First-principles data

[DFT-PBEsol] NbIr3 [Pm-3m], +1% axial strain in the [111] direction: volume = 14.7 Å³/atom [expt.: unstrained NbIr3 (Pm-3m): volume = 14.72 Å³/atom (diffraction)]
[r2SCAN+SOC] Fr6H2BrCl3 [Cm]: volume = 43.0 Å³/atom